We ran PBE0 on NaInSe2 (space group R-3m) and found that its unit-cell edge length a is 3.992 Å and its unit-cell parameter c is 20.937 Å. Measurements on NaInSe2 (R-3m) find a = 3.972, c = 20.89 Å (powder, X-ray diffraction). We ran GGA-PBEsol on gamma-Ge3N4 (space group Fd-3m) and found that its elastic stiffness coefficient c33 is 378 GPa, its elastic stiffness coefficient c44 is 224 GPa and its elastic stiffness coefficient c66 is 224 GPa. When tetragonal BiOI is calculated with SCAN, the formation energy per atom is -0.90 eV atom⁻¹. We ran revPBE on bcc V and found that its V/N is 13.7 A^3/atom. When it is measured, the volume is 13.89 Å³/atom (diffraction). When cooperite (PtS) is calculated with RPBE, the formation energy per atom is -0.38 eV atom⁻¹. Measurements on PtS (P42/mmc) find a formation enthalpy of -81.6 kJ/mol (cooperite). When 1T-VCl2 is calculated with revPBE+D3, the V spin magnetic moment m_s is 2.27 μ_B. When Ba3Gd2P4S16 (space group Pbcn, No. 60) is calculated with optB88-vdW, the unit-cell edge length a is 19.176 Å, the cell parameter along the b axis is 10.305 Å and the unit-cell parameter c is 12.708 Å. As measured, it has a = 19.127, b = 10.28, c = 12.648 Å (293 K, diffraction, on the paper's own axes). We ran r2SCAN+rVV10 on GdRh2Si2 (space group I4/mmm, No. 139) and found that its V/N is 16.3 A^3/atom. When full-Heusler Co2TiGa is calculated with DFT-LDA, the formation energy per atom is -0.60 eV atom⁻¹. In the lab, it shows a formation enthalpy of -216.8 kJ/mol (powder, 298 K, high-temperature direct synthesis calorimetry). When HfGeO4 (space group I41/a) is calculated with PBE+D3, the elastic stiffness coefficient c33 is 317 GPa, the elastic stiffness coefficient c44 is 74.5 GPa and the elastic stiffness coefficient c66 is 97.7 GPa. When RhSn2 (space group I4/mcm, No. 140) is calculated with r²SCAN, the V/N is 19.8 A^3/atom. In the lab, RhSn2 (I4/mcm) shows a volume of 19.37 Å³/atom (diffraction). When yttrium aluminum garnet (Y3Al5O12) is calculated with revPBE+D3 (remark: without LO-TO splitting), the highest phonon wavenumber at q = 0 (without LO–TO splitting) is 852 cm⁻¹. When it is measured, the highest zone-centre phonon is 857 cm⁻¹ (garnet, powder, 300 K, Raman spectroscopy).